First-principles data

With HSE12, we obtain for distrontium cuprate (space group No. 71) ((001) biaxial strain, ε = +1.2%) a theoretical bandgap of 0.00 eV. Experimentally, unstrained Sr2CuO3 (Immm) has an optical gap of 1.5 eV (roughly, the absorption edge, at an unstated temperature).

Calculations on ScNbSe4 (space group No. 13) with MVS (remark: doubtful: the gap is so narrow that the bands may be crossed or inverted) yield a theoretical bandgap of 0.10 eV.

Calculations on BeAlSiPN2 (space group No. 9) with evGW0@r2SCAN yield a theoretical bandgap of 2.72 eV.

With DD-r2SCANH, we obtain for Rb2CaMgAs2 (space group No. 115) (with the lattice vectors of Rb2CaMgSb2) a theoretical bandgap of 1.68 eV.

With HISS, we obtain for Pt3SiGe (space group No. 63) a theoretical bandgap of 0.00 eV.

Calculations on NiCu (space group No. 221) (with the lattice vectors of PdCu) with LDA yield a theoretical bandgap of 0.00 eV.

Calculations on ZnFeP2O7 (space group No. 1) with PBEsol+DMFT yield a theoretical bandgap of 3.78 eV.

Calculations on Sn3S5Se (space group No. 157) ((0001) biaxial strain, ε = -1.5%) with HSEsol yield a theoretical bandgap of 1.99 eV.

With HSE06, we obtain for fergusonite LuNbO4 (space group C2/c) (+0.8% uniaxial strain along [100]) a theoretical bandgap of 5.27 eV.

Calculations on rhombohedral potassium niobate (space group No. 160) ((11-20) biaxial strain, ε = +1.6%) with HSE06 yield a theoretical bandgap of 3.69 eV.

Calculations on Sn4SSeTe2 (space group No. 160) (under an applied pressure of 3 GPa) with HSE06 yield a theoretical bandgap of 0.00 eV.

With evGW0@r2SCAN, we obtain for BaSrTiTe2Se2 (space group No. 4) a theoretical bandgap of 3.13 eV.

Calculations on YCd2SbO6 (space group No. 146) (with the lattice vectors of YCd2AsO6) with TASK yield a theoretical bandgap of 3.91 eV.

With HSE06, we obtain for In4SnO8 (space group No. 12) (uniaxially strained by -2.4% along [001]) a theoretical bandgap of 2.74 eV.

With HISS, we obtain for CaPd2PGe (space group No. 107) a theoretical bandgap of 0.00 eV.

Calculations on Mg2Hg3Zn3Se8 (space group No. 156) (with the lattice vectors of Mg2Hg3Zn3S8) with HSE06 yield a theoretical bandgap of 1.08 eV.

With AM05, we obtain for Zr4NiCu (space group No. 65) (with the lattice vectors of Zr4PdCu) a theoretical bandgap of 0.00 eV.

With PBE0, we obtain for Y2Si2CN6 (space group No. 71) a theoretical bandgap of 2.25 eV.

With vdW-DF3-opt2, we obtain for BaGeAs2O8 (space group No. 12) ((001) biaxial strain, ε = +0.5%) a theoretical bandgap of 3.03 eV.

Calculations on YScIn2N4 (space group No. 99) ((001) biaxial strain, ε = -1%) with HISS yield a theoretical bandgap of 2.17 eV.

Calculations on IrCu3 (space group No. 139) with HSE03 yield a theoretical bandgap of 0.00 eV.

With HSE06, we obtain for Hf2RuN3 (space group No. 139) a theoretical bandgap of 0.00 eV.

With HSEsol, we obtain for V2MoAl (space group P42/mmc) a theoretical bandgap of 0.00 eV.

Calculations on HgSnBiAs (space group No. 24) with optB86b-vdW yield a theoretical bandgap of 0.00 eV.